Computed values

| crystal | space group | case | method | remark | result | experimental value |
|---|---|---|---|---|---|---|
| intermetallic ErCr4Al8 | I4/mmm | - | DFT (PBEsol) | 4f moments left out | magnetization M 0.00 μB/atom | - |
| AsGaSe | Pnma | light: 638, lifetime: 1, gap: G0W0, bands: semilocal | a photovoltaic cell's simulation (drift-diffusion, with G0W0's gap and AMSET on r²SCAN's bands) | - | PCE under a 638 nm laser 0.00 % | - |
| Al4CO4 | Cmc21 | - | r2SCAN meta-GGA | - | static dielectric constant κ 5.9 | - |
| intermetallic LiSc3Ga4 | I4/mmm | - | r2SCAN meta-GGA | - | magnetization M 0.00 μB/atom | - |
| MnSc2O4 | Fd-3m | - | r2SCAN meta-GGA | - | B0 158 GPa | - |
| Au3PSe4 | Pmn21 | - | r2SCAN meta-GGA | - | O2 mass uptake (step 1) 2.8 % | - |
| FN2Ti2 | I4/mmm | - | r2SCAN meta-GGA | - | magnetization M 0.00 μB/atom | - |
| La3Th3Si4 (lanthanum thorium silicide) | Amm2 | - | r2SCAN meta-GGA | - | B0 73 GPa | - |
| Cs2LiVO4 (cesium lithium vanadium oxide) | Cmc21 | - | HSE06 hybrid DFT | - | computed minimum vertical gap between the valence and conduction bands 5.70 eV; computed SOC-corrected band gap 5.63 eV | band gap = 3.7 eV (orthorhombic Cmc21, powder, UV-vis-NIR diffuse reflectance) |
| Na2BeSe2 (sodium beryllium selenide) | Ibam | - | HSE06 hybrid DFT | - | computed minimum vertical gap between the valence and conduction bands 3.89 eV | - |
| columbite MgNb2O6 | - | - | the RPA on two polymorphs (on r²SCAN's orbitals) | - | RPA energy relative to the other polymorph -53 meV per atom | - |
| CuTa2S4 (copper tantalum sulfide) | P3m1 | - | r²SCAN+rVV10 | - | enthalpy of formation -1.07 eV/atom | - |
| InSn3Te4 | P4/mmm | - | r2SCAN meta-GGA | - | mass density 6.40 g/cm3; energy relative to competing phases 32 meV per atom; cohesive energy (E_coh) 2.94 eV/atom; electronic DOS g(EF) 0.19 per eV per atom | - |
| In2AsP | P-4m2 | (100) surface | r2SCAN meta-GGA | - | E_surf 0.64 J/m² | - |
| MgCdSe2 | Pmn21 | - | HSE06 hybrid DFT | - | computed minimum vertical gap between the valence and conduction bands 2.40 eV | - |
| CGaMn2 MAX phase | P63/mmc | - | PBEsol+DMFT at 600 K with a fixed double counting | - | magnetic-ion contribution to the states at the poorer edge of the DMFT gap (0 if there is no gap or a wide band sets it) 0.00 %; average long-lived magnetic moment of the Mn atoms from DMFT 1.68 Bohr magnetons | - |